DFT results

An interstitial Co atom in ordered Ge0.5Si0.5S2 [I-4] was studied in r2SCAN, where its binding energy of a single interstitial Co atom equals -1.49 eV, its relaxation volume Ω_rel of an interstitial cobalt atom equals -8.4 Å³ and its change in total magnetic moment of the cell on adding one Co atom equals 1 Bohr magnetons.

β-pyrochlore CsW2O6 was studied in r2SCAN, where its density equals 7.19 g cm⁻³, its energy above the lowest-energy combination of other phases equals 28 meV per atom, its E_coh equals 6.09 eV/atom and its total density of states (TDOS) at EF equals 0.49 per eV per atom.

Within r2SCAN+rVV10, ordered Mg0.5Cd0.5Se(110) [I-42d] is found to have an ionization potential of 6.32 eV.

CaZrSb [P4/nmm] was studied in derived from r2SCAN, and from the RPA on the lowest face (on RPBE's orbitals, with r2SCAN's relaxation), where its shear modulus times atomic spacing, normalized by the random-phase approximation (RPA) surface energy equals 19.8.

CaGa8Ge3Br32 [C2/m] was studied in rev-vdW-DF2, where its V/N equals 32.6 Å³ per atom.

La3Cu3Bi4 [I-43d] was studied in r2SCAN+rVV10 (remark: another defect is cheaper), where its ΔE for the lowest-energy site swap of two unlike atoms equals 4.62 eV.

GeSi2S6 [I-42d] was studied in r2SCAN+rVV10, where its elastic shear modulus equals 21 GPa and its elastic modulus (E) equals 51 GPa.

Within HSE06+D3, WSeS [P-3m1] is found to have a theoretical Eg (direct) of 2.29 eV, a theoretical E_gap with SO coupling of 1.06 eV, a density of 9.16 g cm⁻³ and an energy above the lowest-energy combination of other phases of 10 meV per atom. As measured, WSeS (P3m1) has an optical gap of 1.9 eV (film, 1 layer, 0 K, photoluminescence). As measured, WSeS (alloy, P63/mmc) has an optical gap of 1.77 eV (1 layer, micro-photoluminescence peak).

MAX-phase Zr2InN was studied in r2SCAN+rVV10, where its V/N equals 17.3 Å³ per atom.

LiMnI3 [R-3] was studied in r2SCAN+U, where its V/N equals 32.0 Å³ per atom.

La3C2(11-20) [R-3m] was studied in r2SCAN+D4, where its vacuum work function equals 2.14 eV.

Within r2SCAN, the (113) surface of FePd6Au [P4/mmm] is found to have a vacuum work function of 4.96 eV.